## InAuSe$_{2}$ [P3m1, no. 156]
GGA-PBEsol results
lowest optical phonon at the zone centre (negative if imaginary): 19.47 cm⁻¹

## In$_{5}$GaN$_{6}$ [P3m1, no. 156], ε$_{biax}$ = +3% in the (11$\bar{2}$0) plane
GGA-PBEsol results
computed band gap: 0.00 eV

## VHfO$_{4}$ [R$\bar{3}$m, no. 166]
GGA-PBEsol results
volume: 9.7 Å³/atom

## cubic lanthanum aluminum oxide
LDA results
volume: 10.5 Å³/atom
experiment: volume 11.08 Å³/atom (diffraction)